BaTiSi3O9 [P-6c2] by r2SCAN meta-GGA -> average volume per atom 13.4 Å³ per atom; vs lab value: volume 13.31 Å³/atom (diffraction)
Sc6SbS4 [Cmcm] by r2SCAN meta-GGA -> average volume per atom 19.4 Å³ per atom
Sn(PF6)F [P1] by r2SCAN+rVV10 -> average volume per atom 12.3 Å³ per atom
NbSe2Cl2 [P-1] by r2SCAN+rVV10 -> average volume per atom 23.8 Å³ per atom; vs lab value: volume 23.68 Å³/atom (diffraction)
RbYbS2 [R-3m] by r2SCAN+rVV10 -> average volume per atom 26.3 Å³ per atom; vs lab value: volume 26.11 Å³/atom (293 K, diffraction)
AgBiTeSe [P63mc] by r2SCAN+rVV10 -> average volume per atom 29.9 Å³ per atom
Zr9VO20 [P1] by r2SCAN+U -> average volume per atom 11.6 Å³ per atom
Ruddlesden–Popper Ba3Sn2O7 by r2SCAN meta-GGA -> average volume per atom 15.5 Å³ per atom
Ba4ZrRu3O12 [R-3m] by r2SCAN meta-GGA -> average volume per atom 14.1 Å³ per atom
Na5NiO2S [P4/mmm] by r2SCAN meta-GGA -> average volume per atom 18.4 Å³ per atom; vs lab value: volume 18.99 Å³/atom (diffraction)
NiFeS4 [P21/c] by r2SCAN meta-GGA -> average volume per atom 14.2 Å³ per atom
Ba2SrF6 [Immm] by r2SCAN meta-GGA -> average volume per atom 18.6 Å³ per atom
RbSnIO6 [P6322] by r2SCAN meta-GGA -> average volume per atom 17.1 Å³ per atom
As2S5 [Fdd2] by r2SCAN+rVV10 -> average volume per atom 27.5 Å³ per atom
Sr2Nb2O7 [Cmcm] by r2SCAN meta-GGA -> average volume per atom 14.0 Å³ per atom; vs lab value: Sr2Nb2O7 (Cmc21): volume 13.58 Å³/atom (diffraction)
nadorite (PbSbO2Cl) by r2SCAN meta-GGA -> average volume per atom 19.0 Å³ per atom; vs lab value: volume 18.69 Å³/atom (diffraction)